First-principles data

| Crystal | Space group | System | experiment | Functional | Remark | Result |
|---|---|---|---|---|---|---|
| CoNi3Ag4Cu8 | P3m1, #156 | - | - | DFT-r2SCAN | - | calculated density 9.483 g/cm3; average distance from each atom to its closest neighbor 2.529 Å; a 5.286 Å; cell parameter along the c axis 8.500 Å; average distance between Co and its 12 nearest neighbours 2.631 Å; average distance between Ni and its 12 nearest neighbours 2.625 Å |
| cassiterite (SnO2) | - | - | volume = 11.92 Å³/atom (diffraction) | PET-OMat-S (machine-learned potential) | - | volume 12.6 Å3/atom |
| SnGe2SeTe2 (11-20) | P3m1, #156 | 8.4 Å film | - | DFT-PBE | - | surface energy σ 0.21 J/m2 |
| ZrTiSi2 | Pmn21 | (100) surface, 7.5 Å film | - | DFT (LDA) | doubtful: it includes the strain energy of another functional's geometry | surface energy σ 2.16 J/m2 |
| chalcopyrite CuAlS2 | - | Cu-site Ni (NiCu), 1 in 8 | - | DFT-PBE | - | substitutional energy 0.73 eV |
| ScAlN2 | R-3m | - | - | DFT-HSE06 | - | calculated minimum direct energy gap 3.945 eV |
| As2Se3 | C2/m, #12 | - | As2Se3 (P21/c): formation enthalpy = -85.9 kJ/mol (at 298 K, by fluorine combustion calorimetry) | SCAN | doubtful: it includes the strain energy of another functional's geometry | ΔH_f -0.12 eV atom⁻¹ |
| BiSbO2Br2 | Imma, #74 | - | - | PBE+D3(BJ) | - | calculated density 7.083 g/cm3; average distance from each atom to its closest neighbor 2.535 Å; a 5.458 Å; b 5.479 Å; cell parameter along the c axis 16.39 Å; average distance between Bi and its 4 nearest neighbours 2.398 Å |
| ZrMoTe8 (100) | P422, #89 | 19.7 Å film | - | revPBE | - | E_vac − E_F 4.64 eV |
| ordered Ge0.0625Si0.9375 | Cm, #8 | neutral Si vacancy (VSi) (site 7 of 15), 48-atom cell | - | DFT-PBE | doubtful: the moment doesn't fit the electron count, so bands are partly filled on this k-mesh | net spin magnetization integrated over the cell 1 μ_B; maximum local spin moment 0.651 μ_B |
| Co (111) | Fm-3m, #225 | 12.2 Å film | Co (Fm-3m): mean surface energy = 2.282 J/m² (high temperature, near melting point) | optB88-vdW | doubtful: it includes the strain energy of another functional's geometry | surface energy σ 2.45 J/m2 |
| ordered Mg0.5Hg0.5I2 | P2_1/m, #11 | neutral antisite I on the Hg sublattice (IHg), 24-atom cell | - | PBE+D3(BJ) | - | mean radial displacement of the defect's first coordination shell (positive outward) 0.163 Å; maximum host-atom displacement 0.917 Å |
| ordered Sc2S1.5Se1.5 | - | Sc-site Pb (PbSc) (next to 4 S and 2 Se) in a sheet, 1 in 8 | - | SCAN | doubtful: the moment doesn't fit the electron count, so bands are partly filled on this k-mesh | calculated widest DOS gap near the Fermi level E_F 0.800 eV; calculated energy of the lowest unoccupied state relative to the highest occupied state 0.000 eV |
| ordered Ge0.1Si0.9 | R3m, #160 | Si-site Mg (MgSi) (site 5 of 9), 1 in 36 | - | DFT-PBEsol | doubtful | net spin magnetization integrated over the cell 0.136 μ_B; maximum local spin moment 0.014 μ_B |
| alpha-Li3Sb (0001) | - | 16.7 Å film | Li3Sb (α, Na3As type, P63/mmc): ionisation energy = 3.9 eV (photoemissive threshold) | DFT-r2SCAN | - | ionisation energy 3.24 eV |
| ordered Sn0.5Si2Ge1.5C | Cm, #8 | Ge-site P (PGe) (site 3 of 3), 1 in 9 | - | DFT-PBEsol | - | substitutional energy -0.28 eV |